PBEsol predicts that ordered Ba0.5Sr0.5TiO3 (space group I4mm) (under biaxial strain of -1% in the (100) plane) has a total energy per atom referenced to zero strain of 2.491 meV/atom and a mean in-plane stress (negative in compression) of -3.072 GPa. LDA predicts that ThAu2 intermetallic (space group P6/mmm) (remark: without LO-TO splitting) has a maximum zone-center phonon frequency (no LO-TO splitting) of 150 cm⁻¹. When unstrained Sb (rhombohedral beta-antimony, R-3m) is measured, the highest zone-centre phonon is 150.1 cm⁻¹ (Raman microscopy). PBE+D3 gives rhombohedral Sb (space group R-3m) (+2% biaxial strain in the (0001) plane, other dimensions held) (remark: without LO-TO splitting) a maximum zone-center phonon frequency (no LO-TO splitting) of 141 cm⁻¹. SevenNet-0+D3(BJ) (machine-learned potential) gives the scandium indium nitride Sc6InN7 (space group Immm) a cell volume per atom of 11 A^3/atom. PBEsol gives CoPtSSe (space group P-6m2) (remark: not the ground state) a DOS within ~0.4 eV of E_F of 0.862 states/eV per atom and a largest on-site spin moment of 0.001 μ_B. PBEsol gives ordered Hf0.75Zr0.25 (space group Pmm2) a distance from hafnium to the furthest atom in its first coordination sphere of 3.177 Å. LDA predicts that a 2D sheet of bismuth(III) chloride has a calculated VBM–CBM gap of 3.3 eV. PBEsol predicts that Cu2ZnSiS4 (space group Pmn21) (-3.6% biaxial strain in the (001) plane, other dimensions held) has an avg. NN distance r_NN of 2.155 Å, a min. S–1NN distance of 2.109 Å and a distance from sulfur to the furthest atom in its first coordination sphere of 2.285 Å.